DFT results

According to HSEsol, KBeP in P-6m2, no. 187 (remark: without LO-TO splitting) has a highest zone-center phonon frequency of 630 cm-1.
According to MACE-MPA-0 (machine-learned potential), Ag2CdGeSeSTe2 in Cm, no. 8 has a bulk modulus of 38 GPa.
At the EAM (force field) level, Ti2Co2Ag in Immm, no. 71 (remark: doubtful: it relaxed to a cell whose proportions differ from the given one's by over 8%) shows a lowest optical phonon at the zone centre (negative if imaginary) of -82.07 cm⁻¹.
At the DFT-r2SCAN level, ScSe in P63/mmc, no. 194 shows a volume of 20.4 Å³/atom. Measurements on ScSe (Fm-3m) find a volume of 20.09 Å³/atom (diffraction).
At the DFT-PBEsol level, Na3Ba3P2Sb in P-62m, no. 189 (remark: doubtful) shows a mean electronic relative permittivity of 9.301 and a long-wavelength refractive index (mean over directions) of 3.050.
According to DFT-HSE06, SrPtO3 in Cmcm, no. 63 has a formation energy of -1.55 eV/atom.
According to DFT-r2SCAN, CsNaLiTaS4 in I-4 (at 3 GPa) has a volume of 25.3 Å³/atom.
According to DFT-r2SCAN, InB2P2Sb in P3m1 has a density of 4.840 g/cm³, a mean distance to the nearest neighbour of 2.169 Å, a lattice constant a of 3.692 Å, a lattice constant c of 9.304 Å and a mean distance from the In site to its 4 nearest neighbours of 2.459 Å.
According to DFT (LDA), In2SiGeO6 in P31m has a static dielectric constant of 8.6.
According to HISS+SOC, Cs2CaCd2S4 in C2/m, no. 12 (-2.4% uniaxial strain along [100]) has a calculated smallest direct gap of 3.452 eV.
At the r2SCAN+rVV10 level, TlCuS in P4/nmm shows a volume of 20.5 Å³/atom.
According to r2SCAN+SOC, Ti2Sn in P63/mmc (remark: doubtful) has a density of states within about 0.2 eV of the Fermi level of 0.439 states/eV per atom.
At the optB88-vdW level, NiRhAl2 in P3m1, no. 156 shows a volume of 13.9 Å³/atom.
According to DFT-PBEsol, CrFeIr2 in I-4m2, no. 119 (remark: doubtful) has a net magnetic moment of 0.02 μB/atom.
According to DFT-PBEsol, ordered Zn0.5Cd0.25Hg0.25S in P-42m, no. 111 has a volume of 21.9 Å³/atom.
According to EAM (force field), Ag4Ni in Fmmm, no. 69 has a highest zone-centre vibration of the computed cell of 203.7 cm⁻¹.